Simulation summary

r2SCAN gives MgGe (space group #123) a spectral width of the hyperbolic region of 0.55 eV, a CIE 1976 a,b chroma of 18, a CIELAB L* of 90, an a* (CIE 1976 L*a*b*) of -12, a CIELAB b* of 14 and a lowest plasma energy E_p over electric-field directions of 7.89 eV.
r2SCAN+D4 predicts that nitryl hexafluorobromate (space group #12) has a magnetization M of 0.00 μB/atom.
r2SCAN+rVV10 gives Hg2Ba4Te3 (space group #164) a spectral width of the hyperbolic region of 0.26 eV, a CIE 1976 a,b chroma of 4, a CIELAB L* of 58, an a* (CIE 1976 L*a*b*) of -1, a CIELAB b* of -4 and a lowest plasma energy E_p over electric-field directions of 0.37 eV.
r2SCAN gives calcium metavanadate (space group #12) (remark: without LO-TO splitting) a highest-frequency Γ mode without LO–TO splitting of 1001 cm-1. In experiments on CaV2O6 (C2/m), the highest zone-centre phonon is 958 cm⁻¹ (powder, Raman spectroscopy).
r2SCAN gives PbTl2Sr (space group #123) a mean atomic volume of 30.7 Å3/atom.
PBE predicts that SnPd2Li2 (space group #166) (wavelength: 633, thickness: 10) has a lowest plasma energy E_p over electric-field directions of 4.95 eV, an optical reflectivity at a wavelength of 633 nm of 72 %, a plasmonic quality factor −ε_1/ε_2 at 633 nm of 1.36, a CIELAB L* of 83, an a* (CIE 1976 L*a*b*) of 5 and a CIELAB b* of 11.
r2SCAN+D4 gives TeI2Br (space group #113) a theoretical direct gap E_g^dir of 1.63 eV.
r2SCAN predicts that rubidium bismuth molybdate (space group #49) has a DOS effective mass of electrons m_de of 4.30 m₀, a lightest principal electron mass of 0.54 m₀, a splitting between the lowest and next conduction bands at the conduction band minimum of 0.25 eV, a hole DOS mass of 1.98 m₀, a hole effective mass in the lightest direction of 0.48 m₀ and a vertical energy spacing from the valence band edge to the next band below of 0.59 eV.
r2SCAN gives NaB2P2 (space group #164) an a* minus b* in the CIE L*a*b* colour space of -9.
r2SCAN predicts that Rh2LaGe7 (space group #99) has a formation energy of -0.34 eV per atom.
r2SCAN gives Pt2PaCaP2 (space group #164) a theoretical band-gap energy of 0.00 eV.
r2SCAN predicts that ordered Na2.5Li2.5Sb (space group #164) has a mean atomic volume of 25.1 Å3/atom.